Sr2Nb2O7 (space group Cmc2_1), -1% biaxial strain parallel to (100) by r2SCAN => lattice constant a 3.988 Å, lattice constant b 26.63 Å, lattice constant c 5.680 Å, density 5.209 g/cm³, mean distance to the nearest neighbour 2.012 Å, shortest distance from Nb to its first shell of neighbours 1.816 Å [measured: Sr2Nb2O7 (Cmc21): a = 3.933, b = 26.726, c = 5.683 Å (on the paper's own axes); unstrained Sr2Nb2O7 (Cmc21): density = 5.206 g/cm³ (from XRD lattice parameters)]